Calculated properties

Formula	Symmetry	Case	Theory	Volume [Å3/atom]	experimental value
InGaSb2	C222	-	LDA	24.5	-
B11 TiCu	-	-1% biaxial strain parallel to (100)	PBEsol	13.8	unstrained TiCu (P4/nmm): volume = 14.22 Å³/atom (diffraction)
rhombohedral LaTaP$_2$Cl$_2$	R-3m	-	PBE	23.2	-
tetragonal SiC (carborundum)	I-4m2	-1% biaxial strain parallel to (001)	r2SCAN	10.5	unstrained SiC (R3m): volume = 10.33 Å³/atom (diffraction)
tetragonal ScSi$_2$TaO$_8$	I-4	-	PBE	9.6	-
orthorhombic BaPbCuO$_3$	Imm2	at a pressure of 2.5 GPa	PET-MAD-S 1.6 (machine-learned potential)	15.7	-
IrCu	Cmmm	-	LDA	13.0	-
monoclinic cobalt monogermanide	-	+1.2% biaxial strain parallel to (001)	PET-OMAD-S (machine-learned potential)	13.0	-